Simulation summary

r²SCAN run on WMoN₂ (Pmm2, no. 25) finished: electronic density of states near the Fermi level (within about 0.2 eV) = 0.521 states/eV per atom, Fermi-surface average of vF = 5.542 10⁵ m/s
PBE+D3(BJ) run on ReMoS₂Te₂ (P3m1, no. 156) finished: C33 = 76.09 GPa, C44 = 26.56 GPa, Poisson's ratio νH in the Hill approximation = 0.218
HSE06@PBE run on SiGe (R-3m), +1% uniaxial strain along [11-20] finished: computed Eg^dir = 1.019 eV
LDA run on Li2TaNbO6 (C2) finished: unit-cell parameter a = 4.985 Å, length of lattice vector b = 9.513 Å, unit cell dimension c = 4.935 Å, D_calc = 5.592 g/cm³, average distance from each atom to its closest neighbor = 1.963 Å, lattice angle β of the conventional cell = 103.1 deg
PBE run on WN2 (P63/mmc), +2.4% uniaxial strain along [0001], other dimensions held finished: softest optical mode frequency at q = 0 (negative if unstable) = 120.9 cm⁻¹, direction-averaged optical dielectric constant = 14.48, n_avg (long-wavelength limit, mean over directions) = 3.805
LDA run on VNbS4 (P-6m2), -1.2% biaxial strain in the (0001) plane finished: electronic density of states near the Fermi level (within about 0.2 eV) = 0.884 states/eV per atom, near-EF spin polarization = -9.53 %, largest local spin magnetic moment μ_spin = 0.388 Bohr magnetons
r²SCAN run on Ti₂WGe₆ (C222, no. 21) finished: electronic density of states near the Fermi level (within about 0.2 eV) = 0.293 states/eV per atom
WC run on V2O5 (I4/mmm) finished: heat of formation = -2.23 eV/atom; vs expt.: V2O5 (Pmmn): formation enthalpy = -1552.4 kJ/mol
PBEsol run on Ca₂HfMnBi₄ (P4̄m2, no. 115) finished: unit-cell parameter a = 4.408 Å, unit cell dimension c = 11.07 Å, D_calc = 8.873 g/cm³, average distance from each atom to its closest neighbor = 3.052 Å
PBEsol run on N-phase sodium niobate finished: C33 = 199.3 GPa, C44 = 40.94 GPa, Poisson's ratio νH in the Hill approximation = 0.303, polycrystalline longitudinal sound velocity = 6.380 km s⁻¹, speed of sound (shear waves, polycrystal) = 3.390 km s⁻¹, Debye temperature from elastic constants = 493.6 K
r²SCAN run on Fe₄Pt₃Pd (Cmmm, no. 65), biaxially strained by +1% in the (010) plane finished: magnetic moment per atom = 1.77 μB per atom
SCAN run on α-quartz-type iron phosphate (remark: not the ground state) finished: largest local spin magnetic moment μ_spin = 4.108 Bohr magnetons; vs expt.: FePO4 (Pnma): ordered moment = 4.15 μB (for Fe, at 2 K, by neutron diffraction, on a powder)
r²SCAN run on Ga₅Al₂P₂As₅ (R3m, no. 160) finished: me* = 0.09 m_e
PBEsol run on TaW₂ (I4/mmm, no. 139) finished: volume = 16.2 Å³ per atom
PBEsol run on ScTaBO (P6̄m2, no. 187) finished: D_calc = 8.794 g/cm³, average distance from each atom to its closest neighbor = 2.246 Å, unit-cell parameter a = 3.150 Å, unit cell dimension c = 11.11 Å, B-site bond length averaged over the 6 nearest neighbours = 2.273 Å
RPBE run on Ga₃AlSb₄ (R3m, no. 160), -1% uniaxial deformation along [0001] finished: volume = 31.2 Å³ per atom